Simulation summary

SnZrGe2Si2N8 (Pm), +3% (010) biaxial strain, out-of-plane dimension fixed | PBE | elastic strain energy 27.08 meV per atom | avg. in-plane stress (+ = tension) 10.32 GPa
ordered Mg0.5Cd0.5WO4 (P2) | r2SCAN | distance from magnesium to the closest atom in its first coordination shell 2.098 Å
fcc iron | PBE (remark: not the ground state) | cell volume per atom 10.6 A^3/atom [observed: volume = 11.58 Å³/atom (diffraction)]
NiFe (Cm), (001)-plane biaxial strain: +1% | MEAM (force field) | cell volume per atom 11.6 A^3/atom [observed: unstrained NiFe (P4/mmm): volume = 11.49 Å³/atom (diffraction)]
Mg4Bi2BrCl (P2/m) | HSE06@PBE (remark: doubtful: the cells may differ in a second way, such as a distortion that only some of them made, so their differences needn't come from the stated change) | calculated E_g^dir 1.237 eV
ilmenite-type zinc metatitanate | PBE | unit-cell edge length a 5.123 Å | cell length c 14.05 Å | volumetric mass density 5.030 g/cm³ | average nearest-neighbor distance 1.917 Å | distance from zinc to the closest atom in its first coordination shell 2.045 Å | maximum distance from Zn to its first-shell neighbors 2.257 Å [observed: a = 5.077, c = 13.92 Å (ecandrewsite (ilmenite type), powder), density = 5.16 g/cm³]
AuInSTe (R3m) | LDA | near-Fermi-level density of states (DOS, window half-width ≈ 0.2 eV) 0.077 states/eV per atom
MgS (magnesium sulfide) (P3m1) | PBE | reciprocal of the direction-averaged inverse hole effective mass 0.872 m_e
ordered WS1.5Se0.5 (P3m1) | GFN1-xTB (tight binding) | cell volume per atom 17.4 A^3/atom
Sn5Ge (Cm) | PBEsol | unit-cell edge length a 23.47 Å | unit-cell edge length b 4.537 Å | cell length c 7.847 Å | volumetric mass density 5.618 g/cm³ | average nearest-neighbor distance 2.728 Å | conventional unit cell angle β 109.5 deg
InTe, sheet | revPBE | calculated energy band gap 1.73 eV
rhombohedral BTO, +1.6% (10-10) biaxial strain, out-of-plane dimension fixed | PBE (remark: without LO-TO splitting) | maximum zone-center phonon frequency (no LO-TO splitting) 560 cm⁻¹ [observed: unstrained BaTiO3 (R3m): highest zone-centre phonon = 522 cm⁻¹ (single crystal, Raman scattering)]
Fe2RuNi (P2/m) | PBEsol | average Ru-site bond length (12 nearest neighbors) 2.529 Å
P (phosphorus) (Cmce), under an applied pressure of 2 GPa | r2SCAN+rVV10 | near-Fermi-level density of states (DOS, window half-width ≈ 0.4 eV) 0.096 states/eV per atom
B2NP (Amm2), under an applied pressure of 1 GPa | r2SCAN+D3(BJ) | effective mass of electrons 0.44 m_e
RhCo4 (R-3m) | PBEsol | cell volume per atom 11.2 A^3/atom